First-principles data

Crystal  Space group  Functional  Energy of formation [eV/atom]  expt.
TaCrSr₂O₆  Fm-3m  r2SCAN+U  -3.21  -
C15 Rh₂Y  -  DFT-r2SCAN  -0.77  formation enthalpy = -196 kJ/mol, or -0.678 eV per atom (by direct-synthesis calorimetry)
Mg₂SrSb₂  P-3m1  DFT-r2SCAN  -0.94  -
cubic perovskite TiLaO₃  -  DFT-r2SCAN  -3.48  -
columbite-type Nb₂MgO₆  -  DFT-HSE06  -2.83  formation enthalpy = -2576 kJ/mol (powder, DSC heat of reaction of MgO with Nb2O5)
orthorhombic NiMnGe  -  DFT-r2SCAN  -0.32  -
InVTi₂  P4/mmm  DFT-PBEsol  -0.14  -
Cd₂Ge₂Sb₃N  C2  DFT-r2SCAN  0.10  -
Sr3GeBr2  C2/m  DFT-r2SCAN  -1.55  -
Mg₂Si₂As₃P  C2  DFT-r2SCAN  -0.45  -
CuBaN  C2/c  DFT-r2SCAN  -0.49  -
Zn₂MgP₂  P-3m1  DFT-r2SCAN  -0.49  -
Ti₄C₃N  R-3m  DFT-r2SCAN  -1.25  -
Er₂S₃  Pnma  DFT-HSE06  -2.30  -
Pr3Co3Ga  Cmcm  DFT-r2SCAN  -0.14  -
PtRb₂Te₂  Immm  r2SCANh  -1.01  -